C16H14K2N6O5 (C2): theory against experiment

### Volume
| source | value | notes |
|---|---|---|
| experiment | 11.08 Å³/atom | 293 K, diffraction |
| experiment | 11.07 Å³/atom | 296 K, diffraction |
| r2SCAN+rVV10 | 10.32 Å³/atom | calculated |